DFT results

| Crystal | Space group | Case | Theory | Remark | Theoretical band-gap energy [eV] | experiment |
|---|---|---|---|---|---|---|
| Cs3RbF4 | Im-3m | - | HSE06@PBE | - | 8.30 | - |
| monoclinic Pd8Sn3 | C2/m | +1.5% [100] uniaxial strain | PBEsol | - | 0.00 | - |
| rhombohedral Ni5CuSb2 | R-3m | R-3m site ordering, fraction of unlike pairs = 100% | HSE06 | - | 0.00 | - |
| trigonal Ga2Al4N5As | P3m1 | - | optPBE-vdW | - | 0.00 | - |
| monoclinic ordered In0.6Ga0.4As0.4Sb0.6 | Cm | using the In3Al2As2Sb3 cell parameters | vdW-DF2 | - | 0.00 | - |
| monoclinic In2SnBr4 | C2/m | - | DD-RSH-CAM | - | 2.77 | - |
| tetragonal In2B3N5 | I-4m2 | - | LAK | - | 1.07 | - |
| rhombohedral ordered K0.5Li0.5NbSe3 | R3 | - | LDA | - | 0.57 | - |
| monoclinic Sr2CoB2O6 | C2/m | - | HSE06 | - | 4.22 | band gap = 3.5 eV (powder, UV-vis diffuse reflectance) |
| NbWMn2 | P4/mmm | P4/mmm order with 33% unlike pairs | HSE06 | - | 0.00 | - |
| cubic TiPtPb | F-43m | using the HfPtPb cell parameters | DD-RSH-CAM | - | 0.77 | - |
| CoMn7B4 | Amm2 | - | r2SCAN | doubtful | 0.00 | - |